Simulation summary

DFT (r2SCAN) predicts that Ni8Ir3(113) in C2/m has a surface energy of 2.12 J/m².
DFT (r2SCAN) gives CaScPd2 in P4/mmm a bulk modulus of 79 GPa.
DFT (r2SCAN) predicts that Ti6ON2(102) in Pnnm has a surface energy of 2.54 J/m².
hybrid DFT (HSE06) predicts that Hg2TiO4 in P4_322 has a magnetic moment of 0.00 μB per atom.
DFT (r2SCAN) gives MgAl2O4 spinel in Fd-3m a bulk modulus of 201 GPa. In the lab, it shows a bulk modulus of 203.1 GPa (spinel, adiabatic).
DFT (r2SCAN) gives BiMg2FeO6(10-14) in R3 (remark: may be polar) a surface energy of 1.32 J/m².
hybrid DFT (HSE06) gives ZnWN2 in P6_3/mmc a least vertical distance from the electrons' band to the next, near its edge, in HSE06, up to 5 eV of 1.30 eV.
hybrid DFT (HSE06) gives TeSe4 in Cc an assured density-of-states mass of the holes in HSE06 of 2.45 mₑ and a mean hole mass within the layers in HSE06 of 0.585 mₑ.
DFT (PBEsol) gives Hf3Co2In3 in P-62m a density of 11.53 g/cm³, an energy above competing phases of 13 meV/atom and a states at Fermi level of 0.48 per eV per atom.
DFT (r2SCAN) gives SnTa2Se4 in Imm2 a density of 7.89 g/cm³, an energy above competing phases of 58 meV/atom, a cohesive energy of 4.94 eV/atom and a states at Fermi level of 0.36 per eV per atom.
r2SCAN+U gives Li2NiMn(PO4)2 in Pmc21 a lowest optical vibration at Γ of 104 cm⁻¹.
phonons at Γ and the response to a field (r2SCAN) predicts that Na2SnS3 in Cmc2_1 has a static permittivity, as AMSET was given it of 7.3 and a polar phonon's effective energy of 33 meV.
r2SCAN with spin-orbit coupling predicts that CdIn2GeAs4 in I-42m has an inversion energy by r2SCAN (negative if inverted) of 0.09 eV.
AMSET without the carriers' screening of phonons (r2SCAN's bands fitted to HSE06's, with spin-orbit coupling) predicts that ZnInPS in R3m has a mobility of holes at 600 K by AMSET of 23 cm²/(V s), a peak power factor with holes at 600 K by AMSET of 14.4 μW/(cm K²), a Seebeck coefficient with 10¹⁹ holes per cm³ at 600 K by AMSET of 388 μV/K, a peak figure of merit with holes at 600 K for an assumed lattice of 0.53, a mobility of holes at 600 K by AMSET along the second-best axis of 33 cm²/(V s) and a rate at which polar phonons scatter holes in the pure crystal at 600 K of 120.0 per ps.
Boltzmann equation in r2SCAN gives Mg2GaSbN4 in Pmn2_1 a share of the lattice thermal conductivity that is tunnelling between modes at 300 K by the Boltzmann equation in r2SCAN of 0.32 %, a ratio of the best direction's lattice thermal conductivity to the worst's at 300 K by the Boltzmann equation in r2SCAN of 1.59, a lattice thermal conductivity in its worst direction at 300 K by the Boltzmann equation in r2SCAN of 48.17 W/(m K), a mean width of the phonons, as a share of their frequency, at 300 K by the Boltzmann equation in r2SCAN of 0.43 %, a mean lattice thermal conductivity at 300 K by the Boltzmann equation in r2SCAN of 62.74 W/(m K) and a mean lattice thermal conductivity in r2SCAN at 300 K in grains of 20 nm of 8.68 W/(m K).
DFT (r2SCAN) gives NaO in Pm-3m a volume of 11.2 Å³ per atom. Experiment gives NaO (P-62m) a volume of 12.48 Å³/atom (diffraction).